titanium gallium carbide Ti$_2$GaC [R$\bar{3}$m] / PBEsol / electronic density of states near the Fermi level (within about 0.2 eV): 0.345 states/eV per atom / average v$_F$: 4.283 10⁵ m/s / arithmetic mean of the Voigt and Reuss shear moduli: 100.4 GPa / Young's modulus (Voigt–Reuss–Hill average): 245.7 GPa / elastic stiffness constant C$_{11}$: 321.7 GPa / elastic stiffness constant C$_{12}$: 72.16 GPa
Cs2NaIrCl6 [P-3m1] / LDA / calculated min. direct gap: 1.878 eV
hafnium cadmium nitride Hf$_2$CdN [Cmcm] / optB88-vdW / electronic density of states near the Fermi level (within about 0.2 eV): 0.462 states/eV per atom
lanthanum gold oxide LaAuO$_2$ [P6$_3$/mmc] / PBEsol / volume per atom: 18.9 Å³/atom
AgZnCl3 [Cmc21] / r²SCAN+D3(BJ) / calculated min. direct gap: 2.914 eV
Mg2CoSn [P63/mmc] / PBEsol / K$_0$: 80 GPa
intermetallic Ti$_3$NiRh$_2$ [P4/mmm] / PBEsol / K$_0$: 198 GPa
beta-NaFeO2-type ZnGeN$_2$, +2.25% (001) biaxial strain, out-of-plane dimension fixed / SOGGA11 / E$_{strained}$ − E$_{unstrained}$: 13.88 meV/atom / mean in-plane normal stress in the tension-positive convention: 8.750 GPa
calcium magnesium hydride CaMg$_2$H$_6$ [P4/mmm], cell parameters taken from SrMg$_2$H$_6$ / PET-OMAD-S (machine-learned potential) / frequency of the lowest Γ-point optical mode (negative values denote imaginary frequencies): 113.4 cm⁻¹
Au2SbTe [Cm] / PET-OMAD-S (machine-learned potential) / volume per atom: 23.3 Å³/atom
intermetallic Ca$_3$Pd$_6$Sn$_2$Pb [C2/m] / PBEsol / volume per atom: 20.5 Å³/atom
SrEuIr4Ge4 [Cmmm] / HSE06 / net spin moment: 0.70 μ_B/atom
BN [F-43m], +1.2% uniaxial strain along [001] / non-SCC DFTB (tight binding) / frequency of the lowest Γ-point optical mode (negative values denote imaginary frequencies): 840.3 cm⁻¹
Pt2Cu3Ni3 [Fmmm] / HSEsol / electronic density of states near the Fermi level (within about 0.4 eV): 0.295 states/eV per atom / spin polarisation near the Fermi level: -30.57 % / largest atomic spin magnetic moment: 1.106 Bohr magnetons
Hf2SnS2Se4 [P3m1], -2% uniaxial strain along [11-20] / HSE06+D3(BJ) / volume per atom: 22.8 Å³/atom
Zn$_3$SSe$_2$ [I$\bar{4}$m2], (001) biaxial strain, ε = +1.6% / r2SCAN / unit-cell parameter a: 4.003 Å / lattice constant c: 16.38 Å / theoretical density: 4.885 g/cm³ / average nearest-neighbor distance: 2.410 Å / shortest bond length from S to its first coordination sphere: 2.369 Å / distance from S to its farthest first-shell neighbor: 2.369 Å
dysprosium platinum bismuth antimonide Dy$_4$Pt$_4$BiSb$_3$ [P$\bar{4}$3m] / PBEsol+U+SOC / net spin moment: 1.64 μ_B/atom
ordered K$_{0.5}$Li$_{0.5}$BeP [P$\bar{3}$m1] / r2SCAN / unit-cell parameter a: 3.682 Å / lattice constant c: 8.764 Å / theoretical density: 2.034 g/cm³ / average nearest-neighbor distance: 2.430 Å
intermetallic NbGa [Cmcm] / r2SCAN / total EPC strength λ: 0.186 / electronic MFP λ$_e$ (T = 300 K): 13.51 nm
Mg$_2$Al$_2$S$_2$Se$_3$ [P$\bar{3}$m1] / PET-MAD-S 1.6+D3(BJ) (machine-learned potential) / elastic stiffness constant C$_{44}$: 14.67 GPa / Poisson's ratio ν$_H$ in the Hill approximation: 0.265
CuC$_2$N$_3$ [Cmcm] / vdW-DF3-opt1 (remark: doubtful: it relaxed to a cell whose proportions differ from the given one's by over 8%) / formation energy per atom: 0.29 eV per atom
iridium nickel silicide IrNiSi$_4$ [R$\bar{3}$m] / LDA / electronic density of states near the Fermi level (within about 0.2 eV): 0.222 states/eV per atom
SrInGaSnO$_6$ [R3] / HSE06 / calculated bandgap: 3.34 eV
Rb$_2$SiH$_6$ [Fm$\bar{3}$m] / MACE-MPA-0 (machine-learned potential) / K$_0$: 26 GPa
Ba2RuTaO6 [Fm-3m] / MN15-L / electronic density of states near the Fermi level (within about 0.2 eV): 0.324 states/eV per atom / spin polarisation near the Fermi level: -99.90 % / largest atomic spin magnetic moment: 0.823 Bohr magnetons
calcium tin tungsten oxide CaSnWO$_6$ [P312] / PBEsol / static relative permittivity: 18.8
hexagonal MoP, under +1.2% shear between [11$\bar{2}$0] and [0001] / optB88-vdW (remark: without LO-TO splitting) / ω$_{max}$(Γ): 398 cm⁻¹ [experimental value: unstrained MoP (P-6m2): highest zone-centre phonon 409 cm⁻¹ (single crystal, Raman at room temperature)]
ordered Mg$_{0.5}$Cd$_{0.25}$Zn$_{0.25}$O [R$\bar{3}$m] / MACE-MPA-0 (machine-learned potential) / volume per atom: 10.7 Å³/atom
intermetallic TaMoPt$_2$ [Cmmm] / PBEsol / frequency of the lowest Γ-point optical mode (negative values denote imaginary frequencies): 89.26 cm⁻¹ / total EPC strength λ: 0.503 / electronic MFP λ$_e$ (T = 300 K): 5.726 nm
wurtzite-kesterite Ag$_2$ZnSnS$_4$, (001) biaxial strain, ε = +1.5% / r2SCAN / volume per atom: 23.3 Å³/atom
Ga$_4$NP$_2$Sb [R3m] / PBEsol (remark: without LO-TO splitting) / ω$_{max}$(Γ): 603 cm⁻¹
MgZnSe2 [Pmn21] / PBEsol / K$_0$: 28 GPa